Computed values

r²SCAN gives CaSb₂H₂F₁₄ (space group P2₁/c) a modulus of elasticity in shear of 11 GPa and a Young's modulus E of 27 GPa.
HSE predicts that α-Bi₂O₃ has a theoretical direct band gap of 3.59 eV and a theoretical band gap with SOC of 3.08 eV. Experimentally, it has a band gap of 2.8 eV (α, monoclinic). Experimentally, Bi2O3 (β, tetragonal, P-421c) has a band gap of 2.58 eV.
r²SCAN predicts that Sr₄Ti₃O₁₀ (space group I4/mmm) has an ion-clamped dielectric constant (r²SCAN) of 5.09. As measured, Sr4Ti3O10 (I4/mmm) has an electronic permittivity of 4.7 (powder, infrared reflectivity fit).
HSE predicts that LaAg(CO3)2 (space group Pmc21) has a formation energy of -1.89 eV per atom.
G₀W₀@r²SCAN, before the exciton gives La₂ZnO₄ (space group Cmce) a theoretical Eg (G0W0, no excitonic correction) of 4.07 eV.
r²SCAN+rVV10 gives the copper interstitial in SrZnBi₂ (space group I4/mmm) a binding energy Eb of one inserted Cu atom of -0.21 eV, a change in cell volume induced by one extra copper atom of 7.3 Å^3 and a M_tot(host cell + one Cu atom) − M_tot(host cell) of 0.00 Bohr magnetons.
r²SCAN predicts that NdCo₃Ni₃Ge₄ (space group P6̄m2) (no spin) has a ρ_calc of 8.80 g cm⁻³ and an electronic DOS g(EF) of 0.61 per eV per atom.
r²SCAN+rVV10 predicts that the (100) surface of La3HfO (space group Pm-3m) has a surface energy σ of 1.12 J/m^2.